Calculated properties

r2SCAN meta-GGA predicts that FeSi-type PdGa has a volume of 14.7 Å³ per atom. When it is measured, the volume is 14.68 Å³/atom (295 K, diffraction). HISS gives GaSb in Cmc2_1 a theoretical band gap of 0.92 eV. When GaSb (F-43m) is measured, the band gap is 0.67 eV (direct). PET-OMat-S (machine-learned potential) predicts that Ti4C3Bi in P6_3/mmc has a shear modulus (Hill average) of 71.27 GPa, a Young's modulus (Hill average) of 184.0 GPa, an elastic constant C11 of 309.9 GPa, an elastic constant C12 of 109.4 GPa, an elastic constant C13 of 88.21 GPa and an elastic constant C33 of 181.3 GPa. TASK gives Sr2HfTiO6 in I4/m (remark: doubtful) an electron effective mass of 0.90 electron masses. PBEsol+DMFT gives ZrIrCoZn in F-43m a largest lasting moment of a d shell in the paramagnet of 0.189 μB and a largest instantaneous moment of a d shell of 1.437 μB. HISS gives the (110) face of Rb2NaRhF6 in Fm-3m (12.0 Å film) an electron affinity of 2.28 eV. TM gives neutral oxygen in an interstitial position (O_i) in Sc5Ir3 in P6_3/mcm (32-atom cell, Ir-rich) (remark: doubtful: it includes the strain energy of another functional's geometry) a formation energy of -5.77 eV. SevenNet-l3i5 (machine-learned potential) gives a lead substitutional on aluminum (Pb_Al) (13-fold site) in Mn2FeAl3 in P4/mmm (1 in 12) a substitution energy of 2.52 eV. r2SCAN+SOC gives the (110) face of CaMgY2 in P4/mmm (10.6 Å film) a work function of 3.06 eV. PBEsol+SOC predicts that the (0001) face of Fe3Al in P6_3/mmc (10.3 Å film) (remark: doubtful: it includes the strain energy of another functional's geometry) has a surface energy of 2.32 J/m². r2SCAN+D3(BJ) gives the (110) surface of Ti4Nb3 in I4/mmm (9.2 Å film) a surface energy of 2.45 J/m². r2SCAN meta-GGA predicts that the (100) face of Rh3GeBi2 in Cmc2_1 (11.6 Å film) has a mean distance to the nearest neighbour of 2.522 Å, a distance between the film's outermost nuclei of 10.06 Å and a shortest distance between two atoms of 2.390 Å.